DFT results

When CdSnP2 (chalcopyrite, I-42d) is measured, the electron affinity is 4.41 eV. With PBEsol, we obtain for the (11-20) surface of CdSnP2 (R3m) (8.3 Å film) a conduction band minimum below the vacuum level of 4.57 eV.
Calculations on the (11-20) facet of ScGaAlN3 (P3m1) (t_film = 8.1 Å) with PBE yield a VBM depth below vacuum of 4.53 eV.
When Al (Fm-3m) is measured, the mean surface energy is 1.08 J/m² (solid at melting point). With CHGNet 0.3.0 (machine-learned potential), we obtain for the (10-10) facet of hexagonal close-packed Al (t_film = 19.7 Å) a surface energy per unit area of 0.42 J/m2.
Calculations on a Bi-on-Si substitution (site 2 of 2) in α-Si3N4 (1 of 12 replaced) with PET-OMat-S (machine-learned potential) yield a ΔE_sub of 7.85 eV.
Calculations on a Ta-on-Hf substitution in ordered Hf0.5Ti0.5Te2 (P-3m1) (1 of 4 replaced) with PBE (remark: doubtful: it includes the strain energy of another functional's geometry) yield a ΔE_sub of 1.77 eV.
Calculations on a sheet of HfTiS4 (P2/m) (1 layer) with r2SCAN+D3(BJ) yield a hole effective mass (harmonic mean over directions) of 0.218 m_0.
With SCAN, we obtain for the (11-20) surface of ScAlN2 (R-3m) (9.2 Å film) (remark: doubtful: it includes the strain energy of another functional's geometry) a surface energy per unit area of 2.81 J/m2.
With PBEsol, we obtain for CaCd2As2 (P-3m1) a ΔE_f of -0.58 eV per atom.
With PBE, we obtain for Sn substituting for Ta (site 1 of 2) in TaNbC (P2/m) (1 in 8) an electronic density of states near the Fermi level (within about 0.4 eV) of 0.380 states/eV per atom.
Experimentally, VBO3 (R-3c) has a = 4.573, c = 14.32 Å (diffraction). Calculations on calcite-type VBO3 with PBE yield a volumetric mass density of 3.996 g/cm³, an average nearest-neighbor distance of 1.519 Å, an a-axis lattice constant of 4.643 Å, a length of lattice vector c of 14.66 Å and a mean interatomic distance between vanadium and its 6 nearest neighbouring atoms of 2.039 Å.
Calculations on RuFe2Ni (P4/mmm) with PBE yield an a-axis lattice constant of 2.977 Å, a length of lattice vector c of 5.564 Å, a volumetric mass density of 9.141 g/cm³, an average nearest-neighbor distance of 2.506 Å and a smallest interatomic separation of 2.488 Å.
Experimentally, GaP (zinc-blende, F-43m) has a surface energy of 1.9 J/m² ((110) face). Calculations on the (10-10) surface of wurtzite GaP (P63mc) (6.7 Å film) with PBE yield a surface energy per unit area of 0.62 J/m2.